Calculated properties

Experiment gives Se (P21/c) a = 9.041, b = 8.969, c = 14.517 Å (single crystal, 150 K, single-crystal X-ray diffraction, on the paper's own axes). Experiment gives unstrained Se (β, P21/c) a density of 4.8 g/cm³. Calculations on monoclinic selenium [P21/c, no. 14] (-1.5% isotropic strain within the (001) plane) with r²SCAN+D3(BJ) yield an a-axis length of 9.147 Å, a lattice constant b of 8.002 Å, a c-axis lattice parameter of 13.09 Å, a mass density of 4.381 g/cm³, a mean nearest-neighbor separation of 2.337 Å and a minimum first-shell distance around Se of 2.334 Å.